Compound; Symmetry; Case; Theory; Remark; Result; experimental value
Al7NP6; I-4m2; -; DD-r²SCANH; -; calculated energy gap 2.5 eV; -
La₃SbBiAs; C2/c; -; r²SCAN+SOC; -; DOS within ~0.4 eV of EF 0.161 states/eV per atom; -
KAgZn₃O₄; Cm; +2.4% biaxial strain in the (010) plane; HSE; -; "a 12.28 Å; lattice parameter b 3.270 Å; unit-cell parameter c 8.674 Å; ρ 5.318 g/cm^3; average nearest-neighbor distance 2.071 Å; shortest Ag nearest-neighbour distance 2.236 Å"; -
RhPt2Al3; P4/mmm; -; r²SCAN; -; cell volume per atom 14 A^3/atom; -
Mg₂ScNbO₆; C2/m; -; MACE-MPA-0 (machine-learned potential); -; B0 168 GPa; -
Mg3Ga2O6; R3m; -; r²SCAN+D3(BJ)-ATM; -; me* 0.31 m_e; -
CoSnSi; F-43m; on the lattice of CoAlSi; r²SCAN+rVV10; -; net spin moment 0.0 μ_B/atom; -
GeSi₇; Cm; -2.4% biaxial strain in the (001) plane; evGW0@r²SCAN; -; calculated direct band gap 1.560 eV; -
Cd4SSe2Te; P-4m2; -; PBEsol+D3; -; calculated direct band gap 0.399 eV; -
V₂Au; C2/m; -2.4% uniaxial strain along [001], other dimensions held; r²SCAN; without LO-TO splitting; top zone-centre optical mode 318 cm^-1; -
RuSbAs; Pmn2₁; on the lattice of NiSbAs; r²SCAN; -; DOS within ~0.2 eV of EF 0.688 states/eV per atom; -
BiPSe₃; R3m; at 3 GPa; rVV10; without LO-TO splitting; top zone-centre optical mode 274 cm^-1; -
Ca₃MgRh₄N₄; I-42m; -; AM05; -; "DOS within ~0.4 eV of EF 0.433 states/eV per atom; mixing energy relative to CaRhN and MgRhN in the P42/mmc structure -0.120 meV/atom"; -
Y2Pt2Cd; C2/m; -; PET-OMAD-S (machine-learned potential); -; cell volume per atom 21 A^3/atom; -
HfS3; P21/m; +4.5% uniaxial strain along [010]; rVV10; -; calculated direct band gap 1.281 eV; HfS3 (monoclinic ZrSe3-type, P21/m): smallest direct gap = 2.3 eV (nanostructure, UV-vis-NIR absorption)
TiRhP; F-43m; -; HLE17; -; me* 0.62 m_e; -